First-principles data

As measured, SrWO4 (I41/a) has a thermal conductivity of 3.133 W/(m K) (in the basal plane, 303.15 K, laser flash diffusivity with DSC specific heat) and a thermal conductivity of 2.95 W/(m K) (along c, at 303 K, by the laser flash method, on a single crystal).
Task: estimate the r2SCAN+U result for SrWO4 in P21/c, #14 (temperature: 300).
Answer: maximum directional κ_L at 300 K from the r2SCAN+U phonon Boltzmann transport equation 1.36 W/(m·K), relative weight of four-phonon processes in the scattering of heat-conducting phonons at 300 K (r2SCAN+U Boltzmann transport) 12.8 %, mean free path at which the normalized cumulative κ_ph reaches 0.5 at 300 K in r²SCAN+U BTE calculations 8.3 nm, lattice thermal conductivity along the a axis at 300 K from the Boltzmann transport equation with r2SCAN+U 0.91 W/(m·K), r2SCAN+U phonon thermal conductivity in the b direction at 300 K from the Boltzmann transport equation 1.26 W/(m·K) and phonon thermal conductivity in the c direction at 300 K from the BTE with r2SCAN+U force constants 1.35 W/(m·K)

Q: What does r2SCAN+U give for MnSc2GeO6 in R3, #146 (temperature: 300) (remark: without scattering by spins)?
A: The maximum directional κ_L at 300 K from the r2SCAN+U phonon Boltzmann transport equation is 9.17 W/(m·K), the average lattice thermal conductivity of the isotopically pure crystal at 300 K (BTE, r2SCAN+U) is 8.63 W/(m·K), the lattice thermal conductivity along the a axis at 300 K from the Boltzmann transport equation with r2SCAN+U is 9.17 W/(m·K), the r2SCAN+U phonon thermal conductivity in the b direction at 300 K from the Boltzmann transport equation is 9.17 W/(m·K) and the phonon thermal conductivity in the c direction at 300 K from the BTE with r2SCAN+U force constants is 7.46 W/(m·K).

Q: What does r2SCAN+U give for AgCu3O2 in R-3m (temperature: 300)?
A: The maximum directional κ_L at 300 K from the r2SCAN+U phonon Boltzmann transport equation is 3.20 W/(m·K), the average lattice thermal conductivity of the isotopically pure crystal at 300 K (BTE, r2SCAN+U) is 2.48 W/(m·K), the relative weight of four-phonon processes in the scattering of heat-conducting phonons at 300 K (r2SCAN+U Boltzmann transport) is 21.4 %, the mean free path at which the normalized cumulative κ_ph reaches 0.5 at 300 K in r²SCAN+U BTE calculations is 5.2 nm, the lattice thermal conductivity along the a axis at 300 K from the Boltzmann transport equation with r2SCAN+U is 2.10 W/(m·K) and the r2SCAN+U phonon thermal conductivity in the b direction at 300 K from the Boltzmann transport equation is 2.10 W/(m·K).

Q: What does r2SCAN+U give for Dy2MoO6 in C2/c, #15 (temperature: 300)?
A: The maximum directional κ_L at 300 K from the r2SCAN+U phonon Boltzmann transport equation is 3.49 W/(m·K), the average lattice thermal conductivity of the isotopically pure crystal at 300 K (BTE, r2SCAN+U) is 2.87 W/(m·K), the relative weight of four-phonon processes in the scattering of heat-conducting phonons at 300 K (r2SCAN+U Boltzmann transport) is 5.4 %, the mean free path at which the normalized cumulative κ_ph reaches 0.5 at 300 K in r²SCAN+U BTE calculations is 27.0 nm, the lattice thermal conductivity along the a axis at 300 K from the Boltzmann transport equation with r2SCAN+U is 2.78 W/(m·K) and the r2SCAN+U phonon thermal conductivity in the b direction at 300 K from the Boltzmann transport equation is 2.44 W/(m·K).

Task: estimate the r2SCAN+U result for mullite-type BiMn2O5 (temperature: 300) (remark: without scattering by spins).
Answer: maximum directional κ_L at 300 K from the r2SCAN+U phonon Boltzmann transport equation 5.79 W/(m·K), average lattice thermal conductivity of the isotopically pure crystal at 300 K (BTE, r2SCAN+U) 5.28 W/(m·K), lattice thermal conductivity along the a axis at 300 K from the Boltzmann transport equation with r2SCAN+U 4.43 W/(m·K), r2SCAN+U phonon thermal conductivity in the b direction at 300 K from the Boltzmann transport equation 5.52 W/(m·K) and phonon thermal conductivity in the c direction at 300 K from the BTE with r2SCAN+U force constants 5.79 W/(m·K)

Q: What does r2SCAN+U give for Fe3Ge2O8 in Pnnm, #58 (temperature: 300) (remark: without scattering by spins)?
A: The maximum directional κ_L at 300 K from the r2SCAN+U phonon Boltzmann transport equation is 16.81 W/(m·K), the average lattice thermal conductivity of the isotopically pure crystal at 300 K (BTE, r2SCAN+U) is 8.16 W/(m·K), the lattice thermal conductivity along the a axis at 300 K from the Boltzmann transport equation with r2SCAN+U is 3.51 W/(m·K), the r2SCAN+U phonon thermal conductivity in the b direction at 300 K from the Boltzmann transport equation is 3.84 W/(m·K) and the phonon thermal conductivity in the c direction at 300 K from the BTE with r2SCAN+U force constants is 16.81 W/(m·K).

Task: estimate the r2SCAN+U result for ZnNi3O4 in Pm-3m, #221 (temperature: 300) (remark: without scattering by spins).
Answer: maximum directional κ_L at 300 K from the r2SCAN+U phonon Boltzmann transport equation 28.77 W/(m·K), average lattice thermal conductivity of the isotopically pure crystal at 300 K (BTE, r2SCAN+U) 29.44 W/(m·K), lattice thermal conductivity along the a axis at 300 K from the Boltzmann transport equation with r2SCAN+U 28.77 W/(m·K), r2SCAN+U phonon thermal conductivity in the b direction at 300 K from the Boltzmann transport equation 28.77 W/(m·K) and phonon thermal conductivity in the c direction at 300 K from the BTE with r2SCAN+U force constants 28.77 W/(m·K)

Task: estimate the r2SCAN+U result for BaMoO4 in P21/c, #14 (temperature: 300).
Answer: maximum directional κ_L at 300 K from the r2SCAN+U phonon Boltzmann transport equation 0.88 W/(m·K), average lattice thermal conductivity of the isotopically pure crystal at 300 K (BTE, r2SCAN+U) 0.77 W/(m·K), relative weight of four-phonon processes in the scattering of heat-conducting phonons at 300 K (r2SCAN+U Boltzmann transport) 19.6 %, mean free path at which the normalized cumulative κ_ph reaches 0.5 at 300 K in r²SCAN+U BTE calculations 2.7 nm, lattice thermal conductivity along the a axis at 300 K from the Boltzmann transport equation with r2SCAN+U 0.59 W/(m·K) and r2SCAN+U phonon thermal conductivity in the b direction at 300 K from the Boltzmann transport equation 0.88 W/(m·K)